Simulation summary

Within PET-OMat-S (machine-learned potential), Hf2Zr2Nb3N7 [C2/m] is found to have a lowest zone-centre optic mode frequency (negative when imaginary) of -122.0 cm^-1. Within mBEEF, Ga5AlPNAs4 [Cm] (remark: doubtful: it includes the strain energy of another functional's geometry) is found to have an alloy formation enthalpy from the Cm parent compounds Ga5AlN2As4 and Ga5AlP2As4 of 23.17 meV/atom. Within PET-OMat-S+D3(BJ) (machine-learned potential), a (001)-oriented CsYbI3 surface [Pnma] (12.5 Å thick film) is found to have a surface energy γ of 0.31 J/m2. Within DFT-r2SCAN, Ti2V5W5 [P3m1] is found to have a mean density of states in a window of roughly ±0.4 eV centred on E_F of 1.149 states/eV per atom. Within optB88-vdW, Sn substituting for Zn (site 3 of 4) in MgZn2O3 [Amm2] (1 in 8) is found to have a calculated largest gap near E_F of 0.696 eV and a calculated E_LUMO − E_HOMO of 0.696 eV. When MgZn2O3 (alloy, P63mc) is measured, the band gap is 3.99 eV (film, optical transmission). Within SevenNet-l3i5 (machine-learned potential), the (11-20) surface of Mo2Ru4CuAl [R-3m] (10.6 Å film) is found to have a surface energy γ of 2.10 J/m2. Within DFT-PBEsol, a (10-10)-oriented WTi2O6 surface [P-31m] (17.2 Å thick film) is found to have a calculated E_gap of 0.00 eV. a (100)-oriented Ga4GeSb2Te surface [I-42m] (15.1 Å thick film) was studied in DFT-PBEsol, where its surface energy γ equals 0.78 J/m2.